DFT results

formula	symmetry	case	theory	remark	result	experiment
HfTiW2Si4	Pmmm	-	DFT-r2SCAN	-	mean density of states in a window of roughly ±0.2 eV centred on EF 0.501 states/eV per atom	-
Sc₂SSe₂	#12	-	DFT-HSE06	-	calculated min. direct gap 2.390 eV	-
La₂C₂P₄ClF	#6	-	DFT-r2SCAN	-	calculated E_gap 0.21 eV	-
MoTiNbS₆	#156	-2% biaxial strain in the (0001) plane	r2SCAN+D3(BJ)	doubtful: the average over energy may be far from the value at the Fermi level itself, and can even change the other way	mean density of states in a window of roughly ±0.2 eV centred on EF 0.385 states/eV per atom	-
MnPt6Ni5	Immm	-	N12	-	total magnetic moment per atom 0.67 μ_B/atom	-
Ga₂Cu₂YBa	#164	-	DFT-HSE06	-	calculated E_gap 0.00 eV	-
CuRbF₆	#166	on the lattice of RbAgF6	PBEsol+DMFT	-	largest long-lived d-shell local moment in the paramagnetic state 0.060 μB; largest instantaneous d-shell magnetic moment 1.104 μB	-
FeCo2Sn	P4/mmm	-	optPBE-vdW	-	mean atomic volume 13.6 Å^3/atom	-
HfRuGe	P-62m	-	DFT-PBEsol	-	mean density of states in a window of roughly ±0.2 eV centred on EF 0.413 states/eV per atom	-
Co₅Rh	#12	-	SevenNet-l3i5 (machine-learned potential)	without LO-TO splitting	highest-frequency Γ mode without LO–TO splitting 289 1/cm	-
Ge₄RuP₄	#1	-0.75% uniaxial strain along [100]	DFT-r2SCAN	-	calculated E_gap 1.27 eV	-
InSe	#12	-1% biaxial strain in the (100) plane	HSE06+D3	doubtful	hole effective mass (harmonic mean over directions) 0.337 m_e	unstrained InSe (3-layer polytype, R3m): hole mass 0.73 m_e (in the basal plane, photoluminescence of acceptor levels)